Calculated properties

LiYF4 (I41/amd, no. 141), temperature: 300 by hybrid DFT (HSE06) => lattice thermal conductivity along c at 300 K by the Boltzmann equation in HSE06 4.00 W/(m K); vs expt.: LiYF4 (I41/a): thermal conductivity 7.2 W/(m K) (along c, 300 K)